DFT results

## Ti2Pd2Ni2InAl (space group P-4m2)
r²SCAN results
volume: 14.5 Å³/atom

## YTaO4 (yttrium tantalate) (space group Cmc2_1, orthorhombic)
HSEsol results
volume: 12.8 Å³/atom
experiment: YTaO4 (P2/c): volume 12.25 Å³/atom (diffraction)

## Mg2CdO3 (space group P-3m1, trigonal), +1.6% biaxial strain in the (10-10) plane
PET-MAD-S 1.6 (machine-learned potential) results
volume: 10.8 Å³/atom

## BaAgZn2Ga (space group Imm2, orthorhombic)
HSEsol+SOC results
volume: 22.2 Å³/atom

## Sr2IrRuFe2Sn4 (space group C222, orthorhombic)
HSEsol results
remark: doubtful
volume: 21.9 Å³/atom

## ZrSe (space group P4/nmm, tetragonal)
PET-OMat-S (machine-learned potential) results
volume: 21.0 Å³/atom

## Ga4Sb3P (space group P-43m), -1.5% uniaxial strain along [111]
HISS results
volume: 25.8 Å³/atom

## Ti2TaW3 (space group Cmmm, orthorhombic)
AM05 results
volume: 15.8 Å³/atom

## Hf2Cr3Mn (space group R-3m, rhombohedral), +2.4% uniaxial strain along [11-20]
r²SCAN results
volume: 14.5 Å³/atom

## InSeH (space group P1, triclinic)
rev-vdW-DF2 results
volume: 25.2 Å³/atom

## Ni4Ag (space group C2/m)
r²SCAN results
volume: 12.0 Å³/atom

## SrInSn4 (space group C2/m)
HSE06 results
volume: 29.4 Å³/atom